Computed values

| crystal | symmetry | system | measured | theory | remark | result |
|---|---|---|---|---|---|---|
| wurtzite gallium phosphide | - | - | - | PET-OMat-S+D3(BJ) (machine-learned potential) | - | lowest optical phonon frequency at Γ (imaginary shown as negative) 65.81 1/cm |
| HfNbN₂ | Cm | (001) plane strained biaxially by +2%, remaining dimensions unchanged | - | DFT (r2SCAN) | - | mean NN distance 2.221 Å; shortest bond length from N to its first coordination sphere 2.189 Å; longest N–X distance (X = first-shell neighbor) 2.426 Å |
| LiBiO₂ | P4mm | - | LiBiO2 (Ibam): volume 14.51 Å³/atom (diffraction) | PBE+D3(BJ) | - | volume per atom 13.8 Å3/atom |
| β-indium(III) iodide | - | -1.5% (001) biaxial strain | - | DFT (LDA) | - | strain energy per atom 1.137 meV per atom; average in-plane stress (tensile positive) -0.329 GPa |
| Fe₂PtPd₃Ni₂ | Pmm2 | +0.8% (001) biaxial strain | - | DFT (PBEsol) | - | near-Fermi-level density of states (DOS, window half-width ≈ 0.2 eV) 0.862 states/eV per atom; spin polarisation near the Fermi level -58.00 %; maximum atom-resolved spin moment 3.134 μ_B; strain energy per atom 1.233 meV per atom; average in-plane stress (tensile positive) 1.990 GPa |
| Pt5InP | P4/mmm | +0.75% biaxial strain in the (001) plane | - | DFT (PBEsol) | - | near-Fermi-level density of states (DOS, window half-width ≈ 0.2 eV) 0.170 states/eV per atom; strain energy per atom 1.924 meV per atom; average in-plane stress (tensile positive) 2.756 GPa |
| L10 CuNi | P4/mmm | - | - | DFT (PBE) | without LO-TO splitting | maximum zone-center phonon frequency (no LO-TO splitting) 271 1/cm |
| TaTi₂SnSe₈ | P2/m | at 1 gigapascals | - | DFT (PBE) | doubtful | near-Fermi-level density of states (DOS, window half-width ≈ 0.4 eV) 0.356 states/eV per atom |
| Hf₂Zr₃VN₆ | C2 | +3% [010] uniaxial strain, lateral dimensions fixed | - | DFT (r2SCAN) | - | near-Fermi-level density of states (DOS, window half-width ≈ 0.4 eV) 0.359 states/eV per atom; strain energy per atom 13.03 meV per atom; σ_uniaxial (tensile > 0) 11.89 GPa |
| In₂AlSb₃ | P-3m1 | - | - | r2SCAN+SOC | - | stiffness matrix element C33 70.72 GPa; stiffness matrix element C44 31.85 GPa; Poisson's ratio ν_H in the Hill approximation 0.360; speed of sound (longitudinal, polycrystalline) 3.540 km/s; S-wave velocity of the polycrystalline material 1.656 km/s; θ_D from the mean sound velocity 185.8 K |
| willemite-II silicon nitride | - | +1.6% [001] uniaxial strain | unstrained Si3N4 (P63/m): volume 10.40 Å³/atom (295 K, diffraction) | GFN1-xTB (tight binding) | - | volume per atom 10.5 Å3/atom |
| GaAl₅N₃As₃ | P3m1 | - | - | PET-OMat-S (machine-learned potential) | - | bulk modulus B_0 93 GPa |
| fcc chromium | - | - | Cr (bcc, Im-3m): band gap 0 eV (a metal, no gap) | DFT (LDA) | - | calculated bandgap 0.00 eV |
| β-tin nitride | - | - | Sn3N4 (γ, spinel, Fd-3m): Vickers hardness 11 GPa | PBE+D3(BJ) | - | stiffness matrix element C44 36.82 GPa; Poisson's ratio ν_H in the Hill approximation 0.376; Vickers hardness predicted by an empirical model 4.336 GPa; speed of sound (longitudinal, polycrystalline) 5.006 km/s; S-wave velocity of the polycrystalline material 2.231 km/s; θ_D from the mean sound velocity 291.8 K |
| Co4HfZrSi4 | Cmmm | - | - | PET-OMat-S (machine-learned potential) | - | volume per atom 13.5 Å3/atom |
| InAlO₃ | Pm-3m | - | - | MS2 | - | calculated bandgap 0.00 eV |
| cadmium telluride | P6₃/mmc | - | CdTe (zincblende, F-43m): formation enthalpy -22.1 kcal/mol | DFT (PBE) | - | heat of formation -0.25 eV atom⁻¹ |
| In2AlAs2Sb | Imm2 | +1% uniaxial strain along [001] | - | PBE+D3 | - | volume per atom 29.0 Å3/atom |
| TiMoCu | F-43m | - | - | DFT (PBEsol) | - | net spin moment 0.78 μ_B/atom |
| Mn2Se3 | R-3 | - | - | DFT (PBEsol) | - | volume per atom 17.5 Å3/atom |
| Ba2Cu2PSb | P-6m2 | +2% biaxial strain in the (0001) plane | - | DFT (PBEsol) | - | strain perpendicular to the (0001) plane -1.941 % |
| Cu₄Ti₃Al | Im-3m | - | - | MACE-MPA-0 (machine-learned potential) | - | heat of formation -0.08 eV atom⁻¹ |
| Ti₂SiPb | P-6m2 | (0001) plane strained biaxially by -1.5%, remaining dimensions unchanged | - | DFT (PBEsol) | - | mean NN distance 2.597 Å; shortest bond length from Ti to its first coordination sphere 2.483 Å; longest Ti–X distance (X = first-shell neighbor) 2.483 Å |
| InB₅N₄P₂ | Amm2 | - | - | PBE+D3(BJ) | - | volume per atom 12.4 Å3/atom |